According to GGA-PBEsol, HfGe2Si3N8 [Pm] has a V/N of 12 Å³/atom.
According to GGA-PBE, rock-salt ZrC [Fm-3m] has a V/N of 13 Å³/atom. Experiment gives it a volume of 12.98 Å³/atom (298 K, diffraction).
According to PET-OMAD-S (machine-learned potential), GeCSi4 [P-1] has a V/N of 17 Å³/atom.
According to GGA-PBEsol, Au2P3TeI2 [Pm] has a V/N of 25 Å³/atom.
According to SevenNet-0 (machine-learned potential), ordered Mg0.75Zn0.25O [R-3m] has a V/N of 10 Å³/atom.
At the PBE+D3(BJ) level, Pt2Se3Te [P3m1] shows a V/N of 21 Å³/atom.
At the SevenNet-0 (machine-learned potential) level, Mg2TiGeO6 [R3] shows a V/N of 10 Å³/atom.
At the GGA-PBEsol level, HfTaRe [Imma] shows a V/N of 18 Å³/atom.
At the PET-OMat-S (machine-learned potential) level, zircon-type LuPO4 [I41/amd] shows a V/N of 12 Å³/atom. In experiments on it, the volume is 11.45 Å³/atom (diffraction).
According to GGA-PBEsol, ordered Si0.25Ge0.75 [Imm2] has a V/N of 22 Å³/atom.
At the GGA-PBEsol level, vacancy-ordered double perovskite Rb2SnCl6 [Fm-3m] shows a V/N of 29 Å³/atom. Measurements on it find a volume of 28.94 Å³/atom (diffraction).
According to GGA-PBEsol, TaNbO5 [P2/m] has a V/N of 17 Å³/atom.
According to MACE-MPA-0 (machine-learned potential), YBiSe2 [P4/mmm] has a V/N of 27 Å³/atom.
At the optB88-vdW level, ordered MoS1.5Se0.5 [P21/m] shows a V/N of 19 Å³/atom.
According to PET-OMat-S (machine-learned potential), Ni5Pt3GeSi7 [Pm] has a V/N of 14 Å³/atom.
At the r²SCAN level, rock-salt SnS [Fm-3m] shows a V/N of 24 Å³/atom. As measured, it has a volume of 24.39 Å³/atom (diffraction).